Computed values

formula & symmetry & system & method & remark & E$_{vac}$ − E$_{F}$ [eV] & experimental value \\
\hline
PtTe2 & P-3m1 & (10-10) surface, 14.0 Å film & LDA & - & 5.0 & PtTe2 (1T, P-3m1): work function = 4.65 eV (single crystal, (001) face, ultraviolet photoelectron spectroscopy) \\
Ge$_{2}$Sb$_{4}$SeTe$_{7}$ & Cm & atomically thin sheet, 2-layer stack & LDA & doubtful & 5.2 & - \\
AuPt & - & thin (110)-oriented layer, t ≈ 8 Å, outermost Au atoms replaced with Ti & PBE & - & 4.8 & - \\
C14 TaCo2 & P63/mmc & (10-10) surface, 8.3 Å film & PBE & - & 4.3 & - \\
MnP-type WP & Pnma & (001) facet, slab thickness = 12.5 Å & PBE & - & 4.8 & - \\
PdCoOSe & R3m & (11$\bar{2}$0) facet, slab thickness = 9.5 Å & LDA & - & 5.2 & - \\
FeSe & P4/nmm & atomically thin sheet, 1 ML & vdW-DF-C09 & doubtful & 4.4 & FeSe (P4/nmm): work function = 5.05 eV (on the (001) face, by laser photoemission, on a cleaved crystal) \\
TaNbN$_{2}$ & - & thin (010)-oriented layer, around 12 Å in thickness, indices relative to the ordered structure's axes & LDA & - & 4.2 & - \\
W$_{5}$Mo$_{2}$ & Fmmm & (100) facet, slab thickness = 7.9 Å & PBEsol & - & 4.3 & - \\
Al$_{2}$Cu & P$\bar{3}$m1 & (10$\bar{1}$0) facet, slab thickness = 7.4 Å & PBE & - & 4.1 & - \\
Co$_{2}$Ni$_{3}$ & Immm & (001) facet, slab thickness = 12.2 Å & LDA & - & 4.3 & - \\
CrAu$_{4}$ & I4/m & (110) facet, slab thickness = 4.6 Å & PBE & - & 5.1 & - \\
CoFe & Cmmm & (100) facet, slab thickness = 6.9 Å & PBEsol & - & 4.2 & - \\
bcc In & - & (110) facet, slab thickness = 13.5 Å & PBE & - & 3.8 & In (I4/mmm): work function = 4.2 eV \\
PtInAl & F$\bar{4}$3m & (110) facet, slab thickness = 6.6 Å & PBE & - & 4.4 & - \\
NbWS$_{4}$ & Cm & atomically thin sheet, 2-layer stack & optB88-vdW & - & 6.2 & - \\
Co & Fm-3m & (110) surface, 7.5 Å film & PBE & - & 4.4 & Co (fcc, Fm-3m): work function = 5 eV \\
PdSn$_{4}$ & Ccce & (001) facet, slab thickness = 9.8 Å & r2SCAN & - & 4.4 & - \\
α-Ti & - & (11$\bar{2}$0) facet, slab thickness = 4.3 Å & LDA & - & 2.9 & Ti (hcp, P63/mmc): work function = 4.17 eV (298.15 K) \\
L12 PtNi$_{3}$ & - & (111) facet, slab thickness = 10.6 Å & PW91 & - & 5.0 & - \\
HfTe$_{2}$ & - & atomically thin sheet & PBEsol & - & 4.8 & - \\
IrNiSi$_{2}$ & - & thin (010)-oriented layer, around 12 Å in thickness, indices relative to the ordered structure's axes & RPBE & - & 4.5 & - \\
TaPbSe$_{2}$ & P$\bar{6}$m2 & (11$\bar{2}$0) facet, slab thickness = 5.1 Å & PBEsol & - & 4.5 & - \\
CoNiSi4 & Pmmn & (100) surface, 3.8 Å film & LDA & - & 4.9 & - \\
TiN & - & (001) facet, slab thickness = 8.4 Å & BLYP & - & 2.5 & TiN (Fm-3m): work function = 3.74 eV (approximate value) \\
PtSn4-type IrSn$_{4}$ & - & (001) facet, slab thickness = 9.5 Å & rev-vdW-DF2 & - & 4.3 & - \\
NbIrGe & Pnma & (001) surface, 7.5 Å film & PBE & - & 4.5 & - \\
Co$_{2}$Ni$_{2}$Cu & - & thin (001)-oriented layer, around 12 Å in thickness, indices relative to the ordered structure's axes & PBEsol & - & 4.6 & - \\
1T-TaS$_{2}$ & - & atomically thin sheet, 4-layer stack & SCAN & - & 5.2 & TaS2 (P-3m1): work function = 5.2 eV \\
EuO & - & thin (110)-oriented layer, t ≈ 9 Å, outermost Eu atoms replaced with Gd & r2SCAN & doubtful & 3.3 & - \\
Ni$_{3}$Fe & - & thin (111)-oriented layer, t ≈ 8 Å, outermost Ni atoms replaced with Pt & AM05 & - & 5.3 & - \\
CaMn$_{2}$P$_{2}$ & P$\bar{3}$m1 & (11$\bar{2}$0) facet, slab thickness = 7.5 Å & r2SCAN & doubtful & 3.6 & - \\